First-principles data

Within r2SCAN+rVV10, Cr3W3Ge2 [R32] is found to have a volume of 13.5 Å³ per atom.
Within DFT-PBEsol, CuFe2Ni3 [P4/mmm] (-1.5% biaxial strain in the (110) plane) is found to have a volume of 10.7 Å³ per atom.
Br4SW [P-1] (at 1 GPa) was studied in rev-vdW-DF2, where its volume equals 27.0 Å³ per atom. In experiments on Br4SW (P21/c) at ambient pressure, the volume is 29.21 Å³/atom (diffraction).
Within DFT-PBEsol, Cu2CoGeTe4 [I-42m] (remark: not the ground state) is found to have a volume of 25.2 Å³ per atom.
Within DFT-PBEsol, Pb7In3O2 [Cmmm] is found to have a volume of 25.3 Å³ per atom.
Within rVV10, C6F4S4 [P2_1/c] is found to have a volume of 15.3 Å³ per atom.
CuO4Sn3 [P4mm] was studied in rev-vdW-DF2, where its volume equals 16.8 Å³ per atom.
Within DFT-PBEsol, Hf2SiGe [Pmc21] is found to have a volume of 17.3 Å³ per atom.
Within DFT-HSE06, EuMg5 [P6/mmm] is found to have a volume of 27.7 Å³ per atom. When EuMg5 (P63/mmc) is measured, the volume is 28.07 Å³/atom (diffraction).
Within GAM, pyrochlore In2O7Si2 (+2% biaxial strain in the (001) plane) is found to have a volume of 10.2 Å³ per atom. In experiments on unstrained In2O7Si2 (C2/m), the volume is 11.89 Å³/atom (300 K, diffraction).
Within DFT-HSE06, In2GaS [Cmcm] (-2% biaxial strain in the (010) plane) is found to have a volume of 21.9 Å³ per atom.
Within MACE-MPA-0 (machine-learned potential), BiCoLa4Sb [Amm2] (+1.5% uniaxial strain along [100]) is found to have a volume of 30.1 Å³ per atom.